DFT results

Q: What does HSE06 give for LuSI [Pmmn]?
A: The computed Eg is 3.3 eV.

Task: estimate the r2SCAN result for Ni3Cu [Pm-3m].
Answer: vF (rms) 4.62 10⁵ m/s and difference in squared plasma frequency (majority spin minus minority spin) 13.7 eV²

Task: estimate the r2SCAN+rVV10 result for MgCu2SiTe4 [No. 111].
Answer: total magnetic moment per atom 0.0 Bohr magnetons per atom

Q: What does PBEsol give for Bi2Pd [No. 225]?
A: The electron-phonon resistivity ρe-ph at 300 K in the lowest-resistivity direction (SOC included) is 22.65 μΩ-cm, the anisotropy of the resistivity tensor (largest/smallest eigenvalue) with spin-orbit effects is 1, the electrical resistivity due to phonon scattering at 77 K in the Ziman approximation, with spin-orbit interaction is 4.92 μΩ-cm, the phonon-limited (1/ρ)(dρ/dT) at T = 300 K (with SOC) is 0.342 % per K, the Drude scattering time τ at 300 K (with SOC) is 10.9 fs and the ħω_p (PBEsol+SOC) is 4.46 eV.

Task: estimate the r2SCAN+rVV10 result for InThLa2 [No. 123].
Answer: total magnetic moment per atom 0.0 Bohr magnetons per atom

Task: estimate the PBEsol result for Hg3Zr [No. 221].
Answer: clean-limit coherence length 418 nm, product λ⟨ω²⟩ of EPC constant and mean square phonon frequency 64 meV², superconducting gap variation over the Fermi surface 55 %, London magnetic penetration depth of the defect-free crystal 53 nm and Allen–Dynes logarithmic average frequency 8.8 meV

Task: estimate the HSE06 result for Ga2Mn2S5 [No. 164].
Answer: computed minimum direct band gap 1.79 eV
As measured, it has a smallest direct gap of 1.92 eV (powder, diffuse reflectance).

Q: What does r2SCAN give for lithium hexafluoroniobate [No. 225] (gap: own, wavelength: 589, thickness: 500)?
A: The computed absorption onset relative to the band gap is 0.06 eV, the computed Kane energy at the minimum direct band gap is 0.00 eV, the polarization anisotropy of the absorption onset is 0.00 eV, the abs. coeff. (589 nm) is 0.00 per μm, the theoretical maximum solar cell efficiency for a film 500 nm thick is 0.0 % and the real part of the complex refractive index at 589 nm is 1.56.

Q: What does Boltzmann equation in PET-MAD (on a structure that the potential relaxed and DFT didn't) give for Ta2SrS4 [No. 25] (temperature: 300)?
A: The average lattice thermal conductivity at 300 K from the Boltzmann transport equation with a machine-learned potential is 12.30 W/(m·K), the BTE-calculated κ_latt in the direction of easiest heat flow at 300 K (ML interatomic potential) is 18.00 W/(m·K), the κL along the lowest-κ direction at 300 K (MLIP, BTE) is 5.50 W/(m·K), the highest-to-lowest directional ratio of lattice thermal conductivity κl at 300 K obtained by solving the BTE with a machine learning potential (MLP) is 3.25, the κL,avg (300 K, isotopically pure, BTE, MLIP) is 12.40 W/(m·K) and the average fractional linewidth Γ/ω at T = 300 K from the phonon BTE with an ML potential is 0.6 %.

Q: What does r2SCAN give for Sc2Pb2O5 [No. 55]?
A: The ε(0) is 40.

Task: estimate the r2SCAN result for Ba3Ge2O4Te3 [No. 160].
Answer: E_f -1.9 eV/atom

Task: estimate the r2SCAN with independent particles and vdW-DF3-opt2's gap, where absorption reaches 1 per μm result for β-tin monosulfide [No. 63] (remark: by direct transitions alone, 0.47 eV above the indirect gap).
Answer: photon energy at which the absorption coefficient reaches 1 μm⁻¹ 0.77 eV

Task: estimate the r2SCAN result for SrAs2O6 [No. 162].
Answer: E_f -1.9 eV/atom

Task: estimate the an independent-particle absorption spectrum (r2SCAN+rVV10, shifted to HSE06's gap) result for cubic sodium tetraselenophosphate.
Answer: independent-particle electronic dielectric constant 5.13, independent-particle birefringence Δn in the long-wavelength limit 0.000, index of refraction n(λ → ∞) at the independent-particle level 2.26, polarization anisotropy of the absorption onset 0.00 eV and computed absorption onset relative to the band gap 1.21 eV

Q: What does r2SCAN give for Tc2HfSi [No. 225]?
A: The E_f is -0.4 eV/atom.

Q: What does PBEsol give for RhLi2As [No. 216]?
A: The Allen–Dynes logarithmic average frequency is 9.2 meV, the London magnetic penetration depth of the defect-free crystal is 46 nm, the clean-limit coherence length is 46 nm, the superconducting gap variation over the Fermi surface is 28 % and the product λ⟨ω²⟩ of EPC constant and mean square phonon frequency is 267 meV².

Task: estimate the r2SCAN result for MoSb2O6 [Fmm2].
Answer: E_f -1.7 eV/atom

Task: estimate the r2SCAN result for ScYS2 [No. 166].
Answer: mass per unit volume 4.24 g/cm3, formation energy ΔEcp relative to the most competing phases 21 meV per atom, atomization energy per atom 5.69 eV/atom and DOS(EF) 0.49 per eV per atom

Task: estimate the r2SCAN result for Ti3Ca4O10 [No. 61].
Answer: volume per atom 12 A^3/atom

Task: estimate the r2SCAN result for RuTiTe [No. 216] (temperature: 300).
Answer: max. principal κL (300 K, BTE, r2SCAN) 19.47 W/(m·K), minimum principal component of κph(300 K) from the BTE at the r²SCAN level 19.47 W/(m·K), ratio of largest to smallest principal lattice thermal conductivity at 300 K from the phonon Boltzmann equation at the r²SCAN level 1.00, lattice contribution to the thermal conductivity at 300 K (directional average, single isotope per element, r2SCAN + BTE) 20.80 W/(m·K), average relative linewidth ⟨Γ/ω⟩ at 300 K from the r2SCAN phonon Boltzmann equation 0.4 % and off-diagonal share of the lattice thermal conductivity at 300 K from r2SCAN Boltzmann transport 0.0 %

Q: What does r2SCAN+rVV10 give for Cu4NaAs2 [No. 166]?
A: The E_f is -0.2 eV/atom.

Q: What does r2SCAN+rVV10 give for InLi5O4 [No. 121]?
A: The total magnetic moment per atom is 0.0 Bohr magnetons per atom.

Q: What does r2SCAN+rVV10 give for HgMoO4 [C2/c]?
A: The ε(0) is 12.

Q: What does PBE give for Ag3Yb [No. 139]?
A: The total magnetic moment per atom is 0.0 Bohr magnetons per atom.